Within LDA, Ir2InB in Cmcm is found to have a calculated band gap of 0.00 eV.
Within r2SCAN, CuAlSTe in P1 is found to have a formation energy of -0.59 eV/atom.
Ti2ZrRuN4 in P-6m2 (at 9 GPa) was studied in r2SCAN, where its lattice constant a equals 2.945 Å, its lattice constant c equals 10.80 Å, its density equals 7.041 g/cm³, its mean distance to the nearest neighbour equals 2.123 Å, its shortest distance from Ru to its first shell of neighbours equals 2.251 Å and its longest distance from Ru to its first shell of neighbours equals 2.251 Å.
Within PBEsol+DMFT, CrCo2PtN in P4/mmm is found to have a largest lasting moment of a d shell in the paramagnet of 1.450 μB, a largest instantaneous moment of a d shell of 2.463 μB and a mass enhancement of the quasiparticles of 2.209.
Within PBEsol, tetragonal Hf<sub>8</sub>FeCoZn<sub>2</sub> in #139 is found to have a magnetic moment of 0.08 μB/atom.
trigonal U<sub>3</sub>O<sub>8</sub> in #162 was studied in rVV10+U, where its magnetic moment equals 0.18 μB/atom.
orthorhombic Au<sub>2</sub>CdGeSe<sub>4</sub> in #38 was studied in PBEsol, where its volume equals 25.8 Å³/atom.
CoPd in R-3m (at 3 GPa) was studied in r2SCAN, where its magnetic moment equals 1.11 μB/atom. As measured, CoPd (Fm-3m) at ambient pressure has a saturation moment per atom of 1.16 μB (extrapolated to 0 K and infinite field, magnetic induction).
monoclinic Hf<sub>2</sub>TiTaO<sub>8</sub> in #12 was studied in vdW-DF2, where its magnetic moment equals 0.08 μB/atom.
Within BEEF-vdW, tetragonal Al<sub>4</sub>As<sub>3</sub>Sb in #115 is found to have an electron effective mass of 0.14 m_e.
Within PBEsol, triclinic GaSe<sub>2</sub> in #1 (remark: doubtful: this method may have relaxed the cell to another structure than the given one) is found to have a bulk modulus of 27 GPa.
Within PBEsol, tetragonal Pb<sub>3</sub>SnSe<sub>4</sub> in #121 is found to have a formation energy of -0.29 eV/atom.
Within PBEsol, Sc3Ti5C8 in R-3m is found to have a density of states within about 0.4 eV of the Fermi level of 0.362 states/eV per atom.
PbZnSSe in R3m (at 2 GPa) was studied in HSE06, where its calculated smallest direct gap equals 1.602 eV.
Within r2SCAN, triclinic La<sub>4</sub>ScGa<sub>3</sub>O<sub>12</sub> in #2 is found to have a bulk modulus of 175 GPa.
orthorhombic In<sub>4</sub>AlP<sub>4</sub>Sb in #44 (pressurized to 4 GPa) was studied in HSE06, where its calculated band gap equals 1.30 eV.
Within r2SCAN+rVV10, ReTiSe4 in Cmmm (remark: doubtful: it includes the strain energy of another functional's geometry) is found to have a formation energy of -0.52 eV/atom.
hexagonal NbMo<sub>3</sub>S<sub>4</sub>Se<sub>4</sub> in #187 was studied in r2SCAN+D3(BJ), where its formation energy equals -0.93 eV/atom.
InAl4As4Sb in I-4m2 (on the lattice of GaAl4As4Sb) was studied in PBEsol, where its elastic Debye temperature equals 316.7 K.
Within PBEsol, tetragonal PdPtSi<sub>2</sub> in #99 (-0.5% uniaxial strain parallel to [100]) is found to have a density of states within about 0.2 eV of the Fermi level of 0.188 states/eV per atom, a mean Fermi velocity of 7.376 10⁵ m/s, an energy relative to the unstrained cell of 0.119 meV/atom and a uniaxial stress, positive in tension of -0.518 GPa.
Within PBEsol, SbGaH6 in Fm-3m is found to have a formation energy of 0.32 eV/atom.
hexagonal KSrCO<sub>3</sub>F in #187 (-2% (0001) biaxial strain) was studied in HSE06@PBE, where its calculated band gap equals 6.06 eV. Measurements on unstrained KSrCO3F (P-6m2) find an optical gap of 6.36 eV (single crystal, UV transmission cut-off wavelength).
Within r2SCAN0, rhombohedral CrNiF<sub>6</sub> in #148 is found to have a calculated smallest direct gap of 3.856 eV and a largest spin moment on one atom of 1.833 μB.
Within r2SCAN, tetragonal CuGa<sub>2</sub>PSe<sub>2</sub> in #119 is found to have a volume of 21.3 Å³/atom.
Within PET-OMat-S (machine-learned potential), hexagonal VSe in #194 (+1% (0001) biaxial strain) (remark: not the ground state) is found to have a volume of 18.2 Å³/atom. In experiments on unstrained VSe (P63/mmc), the volume is 16.59 Å³/atom (diffraction).
IrTeBr in P3m1 was studied in LDA, where its elastic constant C33 equals 24.09 GPa, its elastic constant C44 equals 13.71 GPa and its Poisson's ratio (Hill average) equals 0.270.
tetragonal Mn<sub>2</sub>Co<sub>2</sub>Pd<sub>2</sub>GaAl in #115 was studied in PBEsol (remark: without LO-TO splitting), where its highest zone-center phonon equals 318 cm-1.
orthorhombic NbMoSe<sub>4</sub> in #59 was studied in r2SCAN+D3(BJ), where its volume equals 21.2 Å³/atom.
tetragonal La<sub>2</sub>Ir<sub>3</sub>CuGa<sub>4</sub> in #115 (+2% (110) biaxial strain, out-of-plane dimension fixed) was studied in HSEsol, where its calculated band gap equals 0.00 eV.
trigonal Hf<sub>2</sub>MoSiC<sub>4</sub> in #156 (P3m1-type order, 10% pairs of dissimilar atoms) was studied in r2SCAN, where its formation energy equals -0.10 eV/atom.
Sr3V2Se7 in I4/mmm (at 1.5 GPa) was studied in PBEsol, where its magnetic moment equals 0.18 μB/atom.
Within HSE06, cubic ScHfIrCo in #216 is found to have a magnetic moment of 0.26 μB/atom.